Computed values

Ga6InN7 (R-3m), at 6 GPa | PBEsol | volume 9.6 Å³ per atom
Li2O (Fm-3m), at 12 GPa | rigid-ion Morse (force field) | volume 7.6 Å³ per atom [measured: Li2O (Fm-3m) at ambient pressure: volume 8.26 Å³/atom (diffraction)]